First-principles data

| Formula | Symmetry | Case | Method | Remark | Result | lab value |
|---|---|---|---|---|---|---|
| InGaB2N4 | I-42m | - | PET-OMAD-S (machine-learned potential) | without LO-TO splitting | ω_max(Γ) 902 cm⁻¹ | - |
| tantalum titanium niobium silicide TaTiNb4Si4 | P4/m, #83 | - | r2SCAN+D3(BJ) | - | V/N 15.4 Å³/atom | - |
| Ga4N3P | I-42m | - | GGA-PBEsol | - | heat of formation -0.41 eV atom⁻¹ | - |
| Ge1 Se1 Sn1 Te1 | P4mm, #99 | - | HSE06 hybrid DFT | doubtful: the cell's symmetry or starting geometry may have kept it from a lower structure | V/N 28.1 Å³/atom | - |
| Y-Zn-Al compound Y3ZnAl2 | P4/mmm, #123 | - | GGA-PBEsol | - | electrical resistivity at 300 K 36.4 uOhm cm | - |
| Cu2 Ge1 Hg1 S2 Te2 | Fmm2, #42 | - | HISS | doubtful | calculated Eg 0.94 eV | - |
| hafnium zirconium silicide HfZrSi2 | Amm2, #38 | - | DFT-LDA | - | V/N 16.6 Å³/atom | - |
| magnesium metaphosphate | C2/m, #12 | - | HISS+SOC | - | electron effective mass 0.48 m₀ | - |
| LaFeF6 | Fm-3m | -1.6% biaxial strain in the (110) plane | SCAN | - | maximum local spin moment 4.306 μB | - |
| Cd1 Mg2 Se2 Te1 | P21, #4 | - | WC | - | harmonic mean of the directional hole effective masses 0.440 m₀; mixing energy relative to Mg2CdTe3 and Mg2CdSe3 in the Cmc21 structure 9.780 meV/atom | - |
| lead cadmium tin telluride Pb2CdSnTe4 | P4mm, #99 | -2.4% biaxial strain parallel to (110) | optPBE-vdW | - | V/N 32.4 Å³/atom | - |
| Ba1 Ca2 O6 Se1 | R-3, #148 | +1% biaxial strain parallel to (0001) | PET-OMat-S (machine-learned potential) | - | V/N 15.1 Å³/atom | - |
| lithium hexafluoroplumbate(IV) | P-31m, #162 | - | optB88-vdW | - | electron effective mass 0.83 m₀ | - |
| CaRhN | P42/mmc | - | r2SCAN+SOC | - | electronic density of states near the Fermi level (within about 0.2 eV) 0.427 states/eV per atom | - |
| Ba1 Cl1 Sb1 Sr1 | R3m, #160 | - | PET-MAD-S 1.6 (machine-learned potential) | - | B0 25 GPa | - |
| potassium zinc oxide K2ZnO2 | I4/mmm, #139 | - | HSE06 hybrid DFT | - | volumetric mass density 2.822 g/cm^3; mean NN distance 2.124 Å; lattice constant a 3.936 Å; c-axis lattice parameter 13.34 Å; average of the 5 shortest interatomic distances from the K site 2.795 Å | K2ZnO2 (Ibam): density 3.36 g/cm³ (single crystal, directly measured, not X-ray) |
| Mg-Nb-Co compound MgNbCo2 | P4/mmm, #123 | - | GGA-PBEsol | - | magnetic moment 0.16 μB/atom | - |
| Ba4 Ge3 O10 | I4/mmm, #139 | - | r2SCAN meta-GGA | - | V/N 13.2 Å³/atom | - |
| Bi1 K1 La1 Rb1 Se4 | P2/m, #10 | - | MS-B86bl | - | calculated Eg 1.91 eV | - |
| V-Co compound V2Co3 | I4/mmm, #139 | P = 4 GPa | r2SCAN meta-GGA | - | lattice constant a 2.523 Å; c-axis lattice parameter 17.65 Å; volumetric mass density 8.238 g/cm^3; mean NN distance 2.449 Å; shortest V–neighbor distance in the first coordination shell 2.486 Å; maximum first-shell V–neighbour separation r_max 2.594 Å | - |
| In7As2Sb5 | R3m | +1.5% uniaxial strain along [11-20], other dimensions held | r2SCAN meta-GGA | - | elastic strain energy 1.810 meV/atom; uniaxial stress (+ tensile, − compressive) 1.166 GPa | - |
| La-Ag-Zn-Al compound LaAgZnAl2 | I-4m2, #119 | - | r2SCAN+D4 | - | heat of formation -0.41 eV atom⁻¹ | - |
| Ga5N4P | Imm2 | - | GFN1-xTB (tight binding) | without LO-TO splitting | ω_max(Γ) 471 cm⁻¹ | - |
| AgNi2Co3 | P4/mmm | - | EAM (force field) | doubtful: it relaxed to a cell whose proportions differ from the given one's by over 8% | V/N 12.1 Å³/atom | - |
| Ga2 Ge1 Rb2 Si1 | P-6m2, #187 | - | HSE06 hybrid DFT | - | calculated minimum direct energy gap 0.867 eV | - |
| As1 Ca2 Hg1 N1 | P4/mmm, #123 | - | PET-OMAD-S (machine-learned potential) | - | G_Hill 42.13 GPa; VRH Young's modulus 104.8 GPa; C11 129.4 GPa; C12 21.75 GPa; C13 44.66 GPa; C33 134.5 GPa | - |
| β-tungsten monoboride | - | +0.5% axial strain in the [001] direction | HSE06 hybrid DFT | - | calculated Eg 0.00 eV | unstrained WB (Cmcm): band gap 0 eV (a metal, no gap) |
| CuIn4AlTe8 | P-42m | - | HSE06 hybrid DFT | - | V/N 34.4 Å³/atom | - |
| TaWIr6 | P-6m2 | - | PET-OMat-S (machine-learned potential) | - | min. optical phonon freq. at Γ (imag. as negative) 93.61 cm⁻¹ | - |
| Mg2BrI3 | Pm | - | DD-r2SCANH | - | calculated Eg 5.78 eV | - |
| Ta2Nb2W4BC3 | Cm | - | GGA-PBEsol | - | V/N 13.1 Å³/atom | - |
| scandium titanium oxide Sc2Ti4O11 | C2/m, #12 | - | MACE-MPA-0 (machine-learned potential) | without LO-TO splitting | ω_max(Γ) 932 cm⁻¹ | - |